First-principles data

At the SCAN level, Sr4Nb2O9 (space group P-3m1) shows a computed band gap of 3.46 eV.

According to hybrid DFT (HSE06), Ge4 Si1 Sn1 (space group Imm2) has a computed band gap of 0.55 eV.

According to HSE06@PBE, ordered Hg0.5Zn0.5S (space group Cm) (+1.6% biaxial strain in the (001) plane, other dimensions held) has a computed band gap of 1.38 eV.

According to DFT (PBE), cubic potassium cadmium fluoride (space group Pm-3m) has a computed band gap of 3.07 eV.

According to DFT (r2SCAN), Rb2PtI6 (space group Fm-3m) (-1.5% biaxial strain in the (001) plane) has a computed band gap of 0.47 eV. Experimentally, unstrained Rb2PtI6 (Fm-3m) has an optical gap of 1.33 eV (powder).

According to r2SCAN+rVV10, ordered Zr0.5Ti0.5Ge (space group Cmmm) has a computed band gap of 0.00 eV.

At the HSE06@PBE level, Al1 Ga5 N6 (space group R3) (+1% uniaxial strain along [0001], other dimensions held) shows a computed band gap of 3.44 eV.

At the PBE+U level, Ag1 Br2 H1 Mg1 (space group P2/m) (on the lattice of NaMgHBr2) shows a computed band gap of 1.84 eV.

At the r2SCAN+rVV10 level, C1 Pb1 Si1 Sn1 (space group Pmm2) (+2% uniaxial strain along [010], other dimensions held) shows a computed band gap of 0.00 eV.

At the DFT (PBEsol) level, ordered Hf0.25Ti0.75O2 (space group C222) (+2.25% uniaxial strain along [100], other dimensions held) shows a computed band gap of 2.20 eV.

At the DFT (r2SCAN) level, ordered Hf0.75Ti0.25O2 (space group P-4m2) (on the lattice of Hf3ZrO8) shows a computed band gap of 2.52 eV.

At the PBE+D2 level, Nb2O5 (space group C2/m) (remark: doubtful: it relaxed to a cell whose proportions differ from the given one's by over 8%) shows a computed band gap of 2.53 eV. Experiment gives Nb2O5 (Pbam) a band gap of 3.35 eV (powder, diffuse reflectance).

At the hybrid DFT (HSE06) level, marcasite-type iron diphosphide (space group Pnnm) (+1.5% biaxial strain in the (001) plane) shows a computed band gap of 1.69 eV. As measured, unstrained FeP2 (Pnnm) has a band gap of 0.37 eV.

According to DFT (LDA), Pb3MgSnS5 (space group I4mm) (+3% biaxial strain in the (100) plane, other dimensions held) has a computed band gap of 0.22 eV.

According to DFT (r2SCAN), Ca2Ga2O5 (space group Ima2) (on the lattice of Ca2In2O5) has a computed band gap of 2.12 eV.

At the PBEsol0 level, rocksalt strontium telluride (space group Fm-3m) shows a computed band gap of 3.25 eV. Measurements on it find a smallest direct gap of 3.6 eV (optical spectroscopy).